lanthanum iron oxide (space group P31c) | r2SCAN+U | bulk modulus K: 104 GPa; vs measured: LaFeO3 (Pnma): bulk modulus = 172 GPa (high-pressure diffraction)
Cr$_3$AlB$_2$ (space group Pmmn) | r²SCAN | bulk modulus K: 184 GPa
YGeB (space group I4$_1$md) | r²SCAN | bulk modulus K: 119 GPa
Ta$_2$NiBe$_3$ (space group P6$_3$/mmc) | r²SCAN | bulk modulus K: 186 GPa
Hf$_2$Ga (space group I4/mcm) | GGA-PBE | bulk modulus K: 118 GPa
Ta$_3$W$_5$Ni$_4$ (space group P4/mmm) | r²SCAN | bulk modulus K: 268 GPa
CrWN$_2$ (space group Amm2) | r²SCAN | bulk modulus K: 276 GPa
dicopper sulfide (space group P$\bar{1}$) | r²SCAN | bulk modulus K: 54 GPa
EuRh2Ge2 (space group I4/mmm) | r²SCAN | bulk modulus K: 107 GPa
W$_2$Co$_3$Be (space group Cmcm) | r²SCAN | bulk modulus K: 242 GPa
Ba$_2$CaMoO$_6$ (space group Fm$\bar{3}$m) | r²SCAN | bulk modulus K: 123 GPa
Rb$_2$CuVS$_4$ (space group F222) | r2SCAN+rVV10 | bulk modulus K: 25 GPa